Compound  Space group  Method  Remark  Result  experimental value
InGaAlAs3  P3m1, No. 156  PBE  -  G_H 32.69 GPa; VRH Young's modulus 82.26 GPa; elastic constant C11 104.5 GPa; elastic constant C12 35.80 GPa; elastic constant C13 28.51 GPa; elastic constant C33 115.7 GPa  -
NbTi3Si4  Pmmm, No. 47  PET-OMAD-S (machine-learned potential)  -  G_H 50.37 GPa; VRH Young's modulus 134.8 GPa  -
wurtzite CdTe  P63mc  SevenNet-l3i5 (machine-learned potential)  -  G_H 11.26 GPa; VRH Young's modulus 30.64 GPa; elastic constant C11 51.80 GPa; elastic constant C12 31.23 GPa; elastic constant C13 26.05 GPa; elastic constant C33 60.28 GPa  CdTe (F-43m): shear modulus 13.9 GPa (polycrystal), Young's modulus 37.3 GPa
InGaNAs  Pmm2  MACE-MPA-0 (machine-learned potential)  doubtful: it relaxed to a cell whose proportions differ from the given one's by over 8%  G_H 21.67 GPa; VRH Young's modulus 59.32 GPa; ν (Hill average) 0.369; Vickers hardness (empirical model) 3.272 GPa; speed of sound (longitudinal, polycrystalline) 4.175 km/s; transverse acoustic velocity v_T in polycrystalline form 1.904 km/s  -
GeSn5N8  F-43m, No. 216  PET-OMAD-S (machine-learned potential)  -  G_H 107.3 GPa; VRH Young's modulus 268.7 GPa; elastic constant C11 281.1 GPa; elastic constant C12 130.1 GPa; elastic constant C44 135.9 GPa; ν (Hill average) 0.252  -
Cu2AlGaO4  P-3m1, No. 164  PBE  -  G_H 67.83 GPa; VRH Young's modulus 178.1 GPa; elastic constant C11 250.1 GPa; elastic constant C12 77.00 GPa; elastic constant C13 88.21 GPa  -
Fe  Fm-3m  PET-OMat-S (machine-learned potential)  -  G_H 99.91 GPa; VRH Young's modulus 229.4 GPa; elastic constant C11 168.6 GPa; elastic constant C12 78.64 GPa; elastic constant C44 169.1 GPa; ν (Hill average) 0.148  Fe (Im-3m): Poisson's ratio 0.29 (polycrystal, 295 K); Fe (bcc, Im-3m): shear modulus 81.6 GPa; Fe (phase not stated): Young's modulus 204.96 GPa (polycrystal, cold rolled)
rock-salt SiC  -  PET-OMat-S (machine-learned potential)  -  G_H 243.7 GPa; VRH Young's modulus 559.5 GPa; ΔE (vs. R-3m phase) 454.9 meV atom⁻¹; ν (Hill average) 0.148; speed of sound (longitudinal, polycrystalline) 12.18 km/s; transverse acoustic velocity v_T in polycrystalline form 7.825 km/s  SiC (hexagonal (α)): shear modulus 192 GPa (ceramic, 293 K, high purity, hot-pressed powder); SiC (phase not stated): longitudinal speed of sound 12021 m/s (ceramic, direct sintered, density 3.147 g/cm3, ultrasonic), transverse speed of sound 7.74 km/s (ceramic, SiC-B grade, density 3.23 g/cm3); SiC (α (4H reflection used), P63mc): Young's modulus 399.9 GPa (ceramic, hot isostatically pressed, ground lengthwise, mechanical bending); SiC (α (mainly 6H), P63mc): Poisson's ratio 0.16 (ceramic, hot-pressed, Al-based sintering aid, ultrasonic wave speeds)
GaB3SbAs3  R3m, No. 160  PET-OMat-S (machine-learned potential)  -  G_H 67.83 GPa; VRH Young's modulus 164.3 GPa; elastic constant C11 199.7 GPa; elastic constant C12 54.12 GPa; elastic constant C13 38.65 GPa; elastic constant C33 192.8 GPa  -
Au3Ag5Sn8  Pm, No. 6  MACE-MPA-0 (machine-learned potential)  -  G_H 9.72 GPa; VRH Young's modulus 27.56 GPa; ν (Hill average) 0.418; speed of sound (longitudinal, polycrystalline) 2.771 km/s; transverse acoustic velocity v_T in polycrystalline form 1.040 km/s; elastic Debye temperature θ_D 121.8 K  -
Hg6S3Te2Se  P31m, No. 157  Stillinger-Weber (force field)  -  G_H 17.70 GPa; VRH Young's modulus 47.90 GPa; elastic constant C11 77.05 GPa; elastic constant C12 44.57 GPa; elastic constant C13 39.96 GPa; elastic constant C33 86.29 GPa  -
ScTaC2  R-3m, No. 166  SevenNet-0 (machine-learned potential)  -  G_H 122.1 GPa; VRH Young's modulus 313.5 GPa; elastic constant C11 394.5 GPa; elastic constant C12 154.3 GPa; elastic constant C13 178.6 GPa; elastic constant C33 368.3 GPa  -